Crystal; Symmetry; Case; experiment; Method; Remark; Result
Sn2ZrTiO6; P4mm; -; -; PW91; -; harmonic average of the effective mass of holes over crystal directions 0.543 m₀
hexagonal perovskite cesium magnesium chloride; -; -; -; DFT-PBE; -; harmonic average of the effective mass of holes over crystal directions 2.321 m₀
Ba2HfPbO6; P4/mmm; -; -; AM05; doubtful: the gap is so narrow that the bands may be inverted; harmonic average of the effective mass of holes over crystal directions 1.387 m₀
ScGe2SbSe5; P3m1; -; -; rev-vdW-DF2; doubtful; harmonic average of the effective mass of holes over crystal directions 0.809 m₀
Sc2BiAlO6; R3; on the lattice of Sc2InAlO6; -; DFT (LDA); -; harmonic average of the effective mass of holes over crystal directions 1.589 m₀
Al2CS; R3m; -1.2% biaxial strain in the (0001) plane; -; DFT-PBEsol; -; "harmonic average of the effective mass of holes over crystal directions 0.502 m₀; energy relative to the unstrained structure 3.919 meV/atom; average in-plane stress (tensile positive) -3.453 GPa"
InAlO3; R3c; +1% biaxial strain in the (11-20) plane, other dimensions held; -; BLYP+D3; doubtful; harmonic average of the effective mass of holes over crystal directions 2.801 m₀
Na2TaNbO6; R3; +2% biaxial strain in the (0001) plane; -; AM05; doubtful; harmonic average of the effective mass of holes over crystal directions 3.455 m₀
LiAgH2O2; Pma2; -; -; r2SCAN+D3(BJ); doubtful; harmonic average of the effective mass of holes over crystal directions 1.436 m₀
ZrPCl; P-4m2; at 0.5 GPa; -; vdW-DF-cx; -; harmonic average of the effective mass of holes over crystal directions 1.001 m₀
Na4GeCS6; Cm; -; -; DFT-PBE; -; harmonic average of the effective mass of holes over crystal directions 2.898 m₀
rhombohedral bismuth ferrite; -; +0.75% biaxial strain in the (0001) plane; -; DFT-r2SCAN; doubtful; harmonic average of the effective mass of holes over crystal directions 1.430 m₀
W3MoTe8; Pmm2; -; -; DFT-PBE; doubtful; harmonic average of the effective mass of holes over crystal directions 0.538 m₀
GeSc2Te4; -; sheet; -; WC; -; harmonic average of the effective mass of holes over crystal directions 0.256 m₀
ScBiAl2O6; R3; -; -; DFT-PBE; -; harmonic average of the effective mass of holes over crystal directions 1.666 m₀
CaCdSSe; Pmm2; -; -; mBJ; doubtful: the gap is so narrow that the bands may be inverted; harmonic average of the effective mass of holes over crystal directions 2.004 m₀
PdSeO4; C2/c; -; -; DFT-PBE; -; harmonic average of the effective mass of holes over crystal directions 3.542 m₀
SnSiO4; F-43m; on the lattice of GeSiO4; -; revPBE; doubtful; harmonic average of the effective mass of holes over crystal directions 2.229 m₀
In2GaAl3Sb6; Cm; -; -; DFT (LDA); -; harmonic average of the effective mass of holes over crystal directions 0.108 m₀
K2NaCl3; I4/mmm; -; -; vdW-DF-cx; -; harmonic average of the effective mass of holes over crystal directions 1.905 m₀
rhombohedral molybdenum disulfide; -; +0.5% biaxial strain in the (0001) plane; unstrained MoS2 (2H, P63/mmc): hole mass 0.8 m_e (in the basal plane, 20 K, ARPES); DFT-PBEsol; -; harmonic average of the effective mass of holes over crystal directions 0.628 m₀
PbCd2SSe2; Imm2; -; -; GLLB-SC; doubtful; harmonic average of the effective mass of holes over crystal directions 1.472 m₀
InGaAlN3; Cmc2_1; -; -; DFT-PBEsol; doubtful; harmonic average of the effective mass of holes over crystal directions 0.508 m₀
Hf2Zr3O10; R-3m; at 2.5 GPa; -; DFT-PBE; -; harmonic average of the effective mass of holes over crystal directions 0.727 m₀
WSeS; P-6m2; -2.25% uniaxial strain along [11-20]; -; PBE+D3(BJ); -; "harmonic average of the effective mass of holes over crystal directions 0.865 m₀; energy relative to the unstrained structure 6.958 meV/atom; axial stress under uniaxial loading (tensile positive) -5.376 GPa"
Sr2CaF6; Immm; at 5 GPa; -; PBE+D4; doubtful; harmonic average of the effective mass of holes over crystal directions 2.336 m₀
Sr2Zr2OSe5; Amm2; -; -; DFT-PBE; -; harmonic average of the effective mass of holes over crystal directions 0.360 m₀
hafnium oxide (HfO2); Pca2_1; +1.6% biaxial strain in the (010) plane; -; DFT-PBEsol; -; "harmonic average of the effective mass of holes over crystal directions 2.239 m₀; energy relative to the unstrained structure 6.731 meV/atom; average in-plane stress (tensile positive) 6.299 GPa"
antiperovskite Na3OCl; -; +2% biaxial strain in the (111) plane, other dimensions held; -; PBEsol+D3(BJ); -; "harmonic average of the effective mass of holes over crystal directions 1.659 m₀; energy relative to the unstrained structure 3.701 meV/atom; average in-plane stress (tensile positive) 1.723 GPa"
W3MoSe6Te2; Pmm2; -; -; DFT (LDA); -; harmonic average of the effective mass of holes over crystal directions 0.995 m₀
SnPbCl4; P2/m; -; -; rev-vdW-DF2; -; harmonic average of the effective mass of holes over crystal directions 1.181 m₀
SrCaO2; R-3m; -2.4% uniaxial strain along [0001]; -; DFT-r2SCAN; -; "harmonic average of the effective mass of holes over crystal directions 0.888 m₀; energy relative to the unstrained structure 4.509 meV/atom; axial stress under uniaxial loading (tensile positive) -3.818 GPa"